[DFT (PBEsol)] LiZn2ScO4 (space group #39): volume = 12.0 Å³ per atom
[PET-OMat-S (machine-learned potential)] Ni8Al2P (space group Immm): volume = 11.5 Å³ per atom
[PET-OMat-S (machine-learned potential)] WB2 (space group #166): volume = 9.2 Å³ per atom [experimental value: WB2 (P6/mmm): volume 8.03 Å³/atom (diffraction)]
[DFT (PBEsol)] MoCr2InB4 (space group #47): volume = 9.9 Å³ per atom
[DFT (PBEsol)] Yb4P2O (space group #139): volume = 20.0 Å³ per atom
[r2SCAN+D4] C12H4I4O2S4 (space group #2): volume = 17.0 Å³ per atom [experimental value: volume 17.76 Å³/atom (300 K, diffraction)]
[DFT (r2SCAN)] W6PtRh (space group P4/mmm), at 1.5 GPa: volume = 15.5 Å³ per atom
[PET-OMat-S (machine-learned potential)] Co4Al3Si (space group #123): volume = 11.4 Å³ per atom
[r2SCAN+D3(BJ)] W3ZrS7Te (space group #156), -0.8% (0001) biaxial strain: volume = 19.5 Å³ per atom
[PET-OMAD-S+D3(BJ) (machine-learned potential)] C6H10Cl4N4Pd (space group #2), pressure: 1.5 GPa: volume = 10.7 Å³ per atom
[DFT (r2SCAN)] Sn2SSe (space group P-4m2): volume = 28.2 Å³ per atom
[AM05] NbRu2Al (space group #123), -1.5% (100) biaxial strain: volume = 14.0 Å³ per atom [experimental value: unstrained NbRu2Al (Fm-3m): volume 14.43 Å³/atom (diffraction)]
[DFT (PBEsol)] Mo2TiCrN4 (space group Imma): volume = 9.4 Å³ per atom
[DFT (PBEsol)] LiLuPtGe (space group #216): volume = 16.2 Å³ per atom
[DFT (r2SCAN)] fluorite-type AmO2, +0.75% (001) biaxial strain: volume = 13.1 Å³ per atom [experimental value: unstrained AmO2 (Fm-3m): volume 12.95 Å³/atom (diffraction)]
[DFT (r2SCAN)] ZrMo6P4 (space group P-6m2): volume = 14.8 Å³ per atom
[DFT (PBEsol)] GeO2 (space group #40): volume = 16.4 Å³ per atom [experimental value: GeO2 (P42/mnm): volume 9.23 Å³/atom (diffraction)]
[DFT (r2SCAN)] Cr6O (space group P-31m): volume = 10.8 Å³ per atom
[DFT (r2SCAN)] MnFe5CoGe (space group #6) (remark: doubtful): volume = 12.0 Å³ per atom
[DFT (PBEsol)] Ti2CdCl4 (space group C2/m): volume = 23.9 Å³ per atom
[DFT (PBEsol)] BaSrO4 (space group #12), pressure: 12 GPa: volume = 13.4 Å³ per atom
[DFT (PBEsol)] Co2Pt3 (space group #12): volume = 13.4 Å³ per atom
[EAM (force field)] Co10NiPtAl4 (space group Imm2), -3% uniaxial strain along [100]: volume = 12.3 Å³ per atom
[AM05] KBaSb (space group P-62m): volume = 40.1 Å³ per atom
[PET-OMAD-S (machine-learned potential)] BaSn6 (space group #63): volume = 33.1 Å³ per atom
[DFT-LDA] RuIrCo (space group P3m1), at 12 GPa: volume = 12.1 Å³ per atom
[PET-OMAD-S (machine-learned potential)] RbCl3 (space group #166): volume = 42.1 Å³ per atom
[DFT (r2SCAN)] NbIrAgAl (space group P42/mmc): volume = 15.9 Å³ per atom
[HISS] Cu3Se2 (space group R32), at 12 GPa: volume = 15.1 Å³ per atom [experimental value: Cu3Se2 (P-421m) at ambient pressure: volume 17.54 Å³/atom (diffraction)]
[DFT (PBEsol)] Nb4Ir3Pt (space group #10), pressure: 2.5 GPa: volume = 15.5 Å³ per atom
[r2SCAN+D3(BJ)] C11H20N2O3 (space group #1): volume = 8.1 Å³ per atom [experimental value: volume 8.64 Å³/atom (298 K, diffraction)]
[DFT (r2SCAN)] MgSb2O6 (space group P-421m): volume = 11.5 Å³ per atom [experimental value: MgSb2O6 (P42/mnm): volume 10.97 Å³/atom (diffraction)]